{"compound": "Co₄Fe", "space_group": "I4/m", "experiment": "Fe0.2Co0.8 (alloy): saturation moment per atom 1.95 μB", "method": "PBEsol+SOC", "magnetization M [μ_B/atom]": 1.78}
{"compound": "Cu₂NiRh", "space_group": "Pmm2", "method": "optPBE-vdW", "magnetization M [μ_B/atom]": 0.26}
{"compound": "L12 Pt₃Cr", "system": "biaxial ε_∥ = +1.5%, (001) plane", "experiment": "Pt3Cr (Pm-3m): net moment 0.63 μB/atom (from the magnetisation, on an annealed alloy)", "method": "WC", "magnetization M [μ_B/atom]": 0.66}
{"compound": "Nb₂FePb₃O₉", "space_group": "P-3m1", "system": "at the lattice parameters of Ba₃FeNb₂O₉", "method": "HSE06", "magnetization M [μ_B/atom]": 0.27}
{"compound": "Co₄AuSc", "space_group": "F-43m", "method": "HISS", "magnetization M [μ_B/atom]": 1.03}
{"compound": "Ru₄CrNb₃", "space_group": "Im-3m", "method": "r2SCAN", "magnetization M [μ_B/atom]": 0.50}
{"compound": "Ba2FeCd", "space_group": "R3m", "method": "PBEsol", "magnetization M [μ_B/atom]": 0.00}
{"compound": "YBaCuFeO5", "space_group": "P4mm", "system": "+2% uniaxial strain along [001]", "method": "HSE06", "remark": "not the ground state", "magnetization M [μ_B/atom]": 0.67}
{"compound": "hexagonal SnFe₃", "system": "uniaxial strain ∥ [1-100]: +1%, transverse dimensions constant", "experiment": "SnFe3 (P63/mmc): net moment 1.7 μB/atom (at 2 K, by SQUID magnetometry, on a single crystal)", "method": "PBEsol", "magnetization M [μ_B/atom]": 1.66}
{"compound": "FeCa₂N₂", "space_group": "C2/m", "method": "r2SCAN", "remark": "not the ground state", "magnetization M [μ_B/atom]": 0.41}
{"compound": "CrSbF₆", "space_group": "R-3", "system": "+3% [1-100]/[0001] shear strain", "method": "r2SCAN+rVV10", "magnetization M [μ_B/atom]": 0.38}
{"compound": "InTi₃O", "space_group": "Pm-3m", "method": "r2SCAN", "magnetization M [μ_B/atom]": 0.61}
{"compound": "HgMn₃Te₄", "space_group": "P1", "system": "uniaxial strain ∥ [010]: +3%", "method": "PBEsol", "magnetization M [μ_B/atom]": 0.00}
{"compound": "Pt₂FeSc", "space_group": "C2/m", "method": "PBEsol+SOC", "magnetization M [μ_B/atom]": 0.70}
{"compound": "NiMg₂O₃", "space_group": "Immm", "system": "uniaxial strain ∥ [100]: -1%", "method": "PBEsol+U", "magnetization M [μ_B/atom]": 0.00}
{"compound": "vanadium(IV) telluride", "space_group": "P6₃mc", "method": "HSE12s", "magnetization M [μ_B/atom]": 0.48}
{"compound": "Fe₄VMg", "space_group": "F-43m", "method": "LDA", "remark": "doubtful", "magnetization M [μ_B/atom]": 0.94}
{"compound": "SnMn₂", "space_group": "P4/nmm", "experiment": "SnMn2 (P63/mmc): saturation moment per atom 0.9 μB", "method": "MS-B86bl", "magnetization M [μ_B/atom]": 2.23}
{"compound": "PtFeSi₂", "space_group": "P4/mmm", "method": "BLYP", "magnetization M [μ_B/atom]": 0.36}
{"compound": "CuSiO3", "space_group": "Pmma", "system": "+1.5% uniaxial strain along [010]", "method": "LC-ωPBE", "remark": "not the ground state", "magnetization M [μ_B/atom]": 0.20}
{"compound": "L12 Pd₃Cr", "method": "optB86b-vdW", "magnetization M [μ_B/atom]": 0.00}
{"compound": "Al₃Co₄W", "space_group": "I4/mmm", "system": "at the lattice parameters of WRu₄Al₃", "method": "HSE06", "magnetization M [μ_B/atom]": 0.57}
{"compound": "CuCo₂Ba", "space_group": "Cm", "method": "r2SCAN+rVV10", "magnetization M [μ_B/atom]": 0.64}
{"compound": "NiMnCo₂B₂", "space_group": "Fmm2", "method": "PBEsol", "magnetization M [μ_B/atom]": 0.77}
{"compound": "CoWF6", "space_group": "R-3", "method": "PBEsol", "magnetization M [μ_B/atom]": 0.12}
{"compound": "NiCuGe₃O₈", "space_group": "Cm", "system": "biaxial ε_∥ = -0.75%, (100) plane", "method": "HISS", "magnetization M [μ_B/atom]": 0.23}
{"compound": "RuIr₅Mn₂V₄", "space_group": "I4/mmm", "method": "HISS", "magnetization M [μ_B/atom]": 1.25}
{"compound": "Al₂Co₂SiGe", "space_group": "Imma", "method": "HISS", "magnetization M [μ_B/atom]": 0.21}
{"compound": "Ti3AuN", "space_group": "Pm-3m", "system": "+2% biaxial strain in the (001) plane", "method": "LDA", "magnetization M [μ_B/atom]": 0.00}
{"compound": "BaFeAsO6", "space_group": "P312", "system": "on the lattice of BaRuAsO6", "method": "r2SCAN+rVV10", "magnetization M [μ_B/atom]": 0.33}
{"compound": "Cd₂CuTi₂Zr", "space_group": "I4/mmm", "system": "at the lattice parameters of ZrTi₂CuIn₂", "method": "r2SCAN+D3(BJ)-ATM", "magnetization M [μ_B/atom]": 0.50}
{"compound": "SnCr₂MgO₆", "space_group": "R3", "system": "at the lattice parameters of MnCr₂SnO₆", "method": "AM05", "magnetization M [μ_B/atom]": 0.60}